DFT results

1. MnFeCo2Ni4 (#25), under uniaxial strain of +0.5% in the [001] direction: GGA-PBEsol mean density of states in a window of roughly ±0.2 eV centred on E_F 1.083 states/eV per atom, near-E_F spin polarization -5.12 %, maximum spin magnetic moment on a single atom 2.735 μ_B, ΔE vs. the undeformed cell 0.134 meV per atom, applied uniaxial stress (σ > 0 for tension) 0.866 GPa
2. cubic double perovskite barium yttrium ruthenate: GGA-PBE maximum spin magnetic moment on a single atom 1.955 μ_B; vs measured: ordered moment = 2.2 μB (B-site ordered cubic double perovskite, powder, for Ru, neutron diffraction)
3. hexagonal cesium magnesium chloride, biaxially strained by -1.5% in the (0001) plane: optB88-vdW mean atomic volume 26.8 Å³ per atom
4. Y2Sc2AlN5 (#8): revPBE (remark: doubtful: it includes the strain energy of another functional's geometry) formation energy -1.62 eV/atom
5. CsSb2Se4 (P-1), +3% biaxial strain in the (001) plane, other dimensions held: PBE+D3(BJ) m_h* (harmonic average over directions) 0.829 m0, ΔE vs. the undeformed cell 10.09 meV per atom, average in-plane stress (tensile positive) 1.581 GPa
6. trigonal tellurium (#154), under uniaxial strain of +2.4% in the [0001] direction: PET-MAD-S 1.6 (machine-learned potential) lowest zone-centre optic mode frequency (negative when imaginary) 80.34 cm^-1
7. ZrTaCu2 (#99), biaxially strained by +1% in the (001) plane: GGA-PBEsol mean density of states in a window of roughly ±0.4 eV centred on E_F 0.897 states/eV per atom, ΔE vs. the undeformed cell 1.030 meV per atom, average in-plane stress (tensile positive) 0.776 GPa
8. LiMgPdAu (#216): GGA-PBEsol (remark: doubtful; without LO-TO splitting) top zone-centre optical mode 432 cm^-1
9. CuAu-I ordered InGaAs2 (P-4m2): r²SCAN (remark: without LO-TO splitting) top zone-centre optical mode 249 cm^-1
10. PtCoOSe (#160), under uniaxial strain of +2.25% in the [1-100] direction, other dimensions fixed: PW91 average Fermi velocity 2.807 10⁵ m/s, ΔE vs. the undeformed cell 3.542 meV per atom, applied uniaxial stress (σ > 0 for tension) 3.359 GPa
11. zinc-blende cadmium sulfide, at 1 gigapascals: LDA+SOC electron effective mass 0.10 m0; vs measured: CdS (hexagonal, P63mc) at ambient pressure: electron mass = 0.21 m_e
12. LiAg3 (#65): PET-MAD-S 1.6 (machine-learned potential) mean atomic volume 16.7 Å³ per atom
13. Mg2CdZnS4 (#121), biaxially strained by -2.4% in the (001) plane: LDA ΔE vs. the undeformed cell 4.910 meV per atom, average in-plane stress (tensile positive) -1.629 GPa
14. TiTa7Al2C6 (#156): GGA-PBEsol computed band gap 0.00 eV
15. ordered Al0.5Ga1.5O3 (#146), biaxially strained by -0.8% in the (10-10) plane: PBE+D3 (remark: doubtful) m_h* (harmonic average over directions) 1.520 m0
16. ScBi2AlO6 (#146): RPBE (remark: doubtful: it includes the strain energy of another functional's geometry) formation energy -2.03 eV/atom
17. AgCu2Sn (#38), biaxially strained by -1.5% in the (100) plane: PW91 mean density of states in a window of roughly ±0.2 eV centred on E_F 0.260 states/eV per atom
18. CuAuO2 (R-3m), at 4 GPa: GGA-PBEsol computed band gap 0.00 eV
19. MgGeCS (#25): HSE06+D3(BJ) computed band gap 1.20 eV
20. ordered Zr0.75Ti0.25O2 (#21): HSE06 computed minimum direct band gap 4.586 eV
21. Ga3AlSb4 (R3m), -1% uniaxial strain along [0001]: r2SCAN+D3(BJ) mean atomic volume 28.4 Å³ per atom
22. In2Te3, sheet: HSE06+D3(BJ) E_vac − E_VBM 5.35 eV
23. In2GaP2Sb (Imm2), on the lattice of In2GaAs2Sb: GGA-PBEsol (remark: without LO-TO splitting) top zone-centre optical mode 307 cm^-1
24. hexagonal gallium(II) sulfide, biaxially strained by +3% in the (0001) plane: PBE+D3(BJ) ΔE vs. the undeformed cell 15.12 meV per atom, average in-plane stress (tensile positive) 3.555 GPa